Calculated properties

At the PBE+D3(BJ) level, Mo3VS6Te2 (P3m1, #156) shows an electronic density of states near the Fermi level (within about 0.4 eV) of 0.237 states/eV per atom, a spin polarization near E_F of -17.84 % and a largest single-site spin moment (m_max) of 0.709 Bohr magnetons. At the SevenNet-0 (machine-learned potential) level, Sb substituting for Nb in HfNbS4 (P2/m) (1 in 4) (remark: doubtful: it includes the strain energy of another functional's geometry) shows a substitutional energy of 2.0 eV. At the PBE level, ilmenite-type LiTaO3 (R-3) shows an atomic volume of 11 A^3/atom. Measurements on LiTaO3 (R3c) find a volume of 10.56 Å³/atom (diffraction). At the HSE06 level, the chalcopyrite silver aluminum sulfide (110) surface (d_slab = 9.9 Å) shows a theoretical minimum vertical band gap of 3.223 eV. In the lab, bulk AgAlS2 (chalcopyrite, I-42d) shows a band gap of 3.13 eV. According to r2SCAN, the Sn_As defect (site 5 of 6) in InGa2As3 (P3m1, #156) (1/18 substitution) (remark: doubtful: the moment doesn't fit the electron count, so bands are partly filled on this k-mesh) has a net spin magnetic moment per cell of 0.556 Bohr magnetons and a largest single-site spin moment (m_max) of 0.107 Bohr magnetons. According to r2SCAN, the V_Na^{0} defect in α-Na2MgPb (32-atom simulation cell, with respect to the elemental phases) has a formation enthalpy of 0.8 eV. According to SevenNet-l3i5 (machine-learned potential), B2AlAsSb2 (P3m1, #156) has an atomic volume of 20 A^3/atom. At the PBEsol level, the Au3Cu (111) surface (Pm-3m, #221) (d_slab = 9.2 Å) shows a surface energy σ of 1.1 J/m².